First-principles data

compound	space group	system	functional	calculated widest gap near the Fermi level [eV]	calculated gap between filled and empty levels [eV]	expt.
Mo4S7Te	Pm	Re(Mo) defect (site 3 of 4), with 25% rhenium	WC	0.210	0.000	-
SnGe3Si2N8	Pm	O(N) defect (site 7 of 8), 1-in-16 replacement	r2SCAN+rVV10	1.896	0.000	-
RbNaH2O2	Pm	-	HSE06@PBE	4.312	4.312	-
Al2GaN3	P3m1	-	HSE06@PBE	4.327	4.327	Al2GaN3 (alloy, P63mc): band gap = 4.87 eV (film, optical transmittance and reflectance)
cristobalite-type BPO4	I-4	-	HSE06@PBE	9.571	9.571	-
Al3Ga5Se8	P3m1	Cd(Al) defect (site 2 of 3), 1-in-12 replacement	vdW-DF	0.957	0.000	-
ZrSiC2	R3m	As(C) defect (3-fold site), 1-in-14 replacement	DFT (r2SCAN)	1.493	0.000	-
Al8P3As5	Cm	Se(As) defect (site 3 of 5), 1-in-10 replacement	LAK	1.907	0.000	-
Sn3S2Se4	P3m1	-	r2SCAN+D3(BJ)	0.884	0.884	-
altaite (PbTe)	-	As(Te) defect, 1-in-16 replacement	DFT (PBEsol)	0.502	0.000	undoped PbTe (rock salt, Fm-3m): band gap = 0.19 eV (4 K, earlier experiment)
Pb2TeO5	C2/c	V(O)[0] defect (site 2 of 3), 32-atom supercell	LAK	2.613	2.613	-
Au3Y3Sb4	I-43d	V(Y)[0] defect, 40-atom supercell	DFT (r2SCAN)	0.647	0.000	-
Zn4CdS4Te	Cm	-	PBE0	1.655	1.655	-
Cd6SSe5	Cm	Cl(Se) defect (site 2 of 5), with 20% chlorine	LAK	1.251	0.000	-
AlBN2	Pmc2_1	Ge(B) defect, 1-in-8 replacement	DFT (PBEsol)	1.929	0.200	-
Sn4Ge2HfSiO16	Fmmm	Si(Sn)[0] defect (site 2 of 2), 24-atom supercell	HSE06@PBE	2.546	2.546	-